Computed values

GaTe, sheet | r²SCAN | a: 4.086 Å | mean nearest-neighbor separation: 2.554 Å | vertical distance between the top and bottom atoms: 4.951 Å | mean bond length at the Ga site for 4-fold coordination: 2.614 Å
Al2Ga4P3As3 (space group Cm), Si_P center (next to 1 Al and 3 Ga), 1/9 substitution | GGA-PBE | a: 6.869 Å | b: 11.88 Å | c-axis lattice parameter: 6.563 Å | average distance from the dopant site to its 4 nearest neighbors: 2.409 Å | per-atom volume change ΔV/V0: 0.512 %
ordered Si2.5Ge0.5N4 (space group Pm), O_N center (site 1 of 8), 1/16 substitution | GGA-PBE | a: 7.792 Å | b: 2.954 Å | c-axis lattice parameter: 7.890 Å | average distance from the dopant site to its 3 nearest neighbors: 1.886 Å | per-atom volume change ΔV/V0: 1.767 %
hafnium tin oxide (HfSnO4) (space group Cmmm), N_O center (next to 2 Hf and 1 Sn), 1/16 substitution | GGA-PBE | a: 6.869 Å | b: 6.894 Å | c-axis lattice parameter: 3.238 Å | average distance from the dopant site to its 3 nearest neighbors: 2.146 Å | per-atom volume change ΔV/V0: 0.763 %
ordered In1.5Ga0.5O3 (space group R3), Ti_Ga center, 1/4 substitution | GGA-PBE | a: 5.476 Å | c-axis lattice parameter: 14.51 Å | average distance from the dopant site to its 6 nearest neighbors: 2.022 Å | per-atom volume change ΔV/V0: 1.241 %
ordered Ge0.5SiSn0.5C (space group P3m1) | r²SCAN | a: 3.500 Å | c-axis lattice parameter: 8.799 Å
Sb2SeTe2 (space group R3m) | r2SCAN+D3(BJ) | a: 4.195 Å | c-axis lattice parameter: 30.14 Å | mass density: 6.266 g cm⁻³ | mean nearest-neighbor separation: 2.948 Å | mean spacing of neighbouring layers: 10.05 Å
indium monotelluride (InTe) (space group R3m), P_Te center (site 2 of 2), 1/14 substitution | r2SCAN+D3(BJ) | a: 4.311 Å | c-axis lattice parameter: 26.05 Å | average distance from the dopant site to its 3 nearest neighbors: 2.528 Å | per-atom volume change ΔV/V0: -2.795 %
MnInAl (space group Fmmm) | GGA-PBEsol | a: 5.531 Å | b: 8.414 Å | c-axis lattice parameter: 9.145 Å
yttrium scandium indium nitride (YSc2InN4) (space group P2/m) | r²SCAN | a: 5.665 Å | b: 3.296 Å | c-axis lattice parameter: 5.725 Å | mass density: 5.771 g cm⁻³ | mean nearest-neighbor separation: 2.292 Å | mean bond length at the Y site for 6-fold coordination: 2.376 Å
TiO2 (space group C2221), F substituting for O (site 3 of 3), 1 in 24 | GGA-PBE | a: 5.955 Å | b: 10.34 Å | c-axis lattice parameter: 9.703 Å | average distance from the dopant site to its 2 nearest neighbors: 1.953 Å | per-atom volume change ΔV/V0: 1.013 %
CuPt-ordered InAs0.5Sb0.5 | GGA-PBEsol | a: 4.458 Å | c-axis lattice parameter: 21.87 Å
ordered In0.75Ga0.25P0.25As0.75 (space group Pmm2) | GGA-PBEsol | a: 4.189 Å | b: 4.194 Å | c-axis lattice parameter: 11.89 Å
tetragonal tungsten trioxide (space group P4/ncc), N_O center (next to 1 W), 4.17% N doping | r²SCAN (remark: doubtful: the cells may differ in a second way, such as a distortion that only some of them made, so their differences needn't come from the stated change) | a: 5.290 Å | c-axis lattice parameter: 7.836 Å | average distance from the dopant atom to the nearest neighboring atom: 1.801 Å | per-atom volume change ΔV/V0: 0.844 %
D019 WIr3 | r²SCAN | a: 5.520 Å | c-axis lattice parameter: 4.405 Å | mass density: 21.73 g cm⁻³ | mean nearest-neighbor separation: 2.718 Å | separation of the closest pair of atoms: 2.717 Å [measured: a = 5.499, c = 4.394 Å (powder, time-of-flight neutron diffraction)]
B3P2Sb (space group I-4m2) | GGA-PBEsol | a: 3.353 Å | c-axis lattice parameter: 14.38 Å | mass density: 4.439 g cm⁻³ | mean nearest-neighbor separation: 2.025 Å | mean bond length at the Sb site for 4-fold coordination: 2.202 Å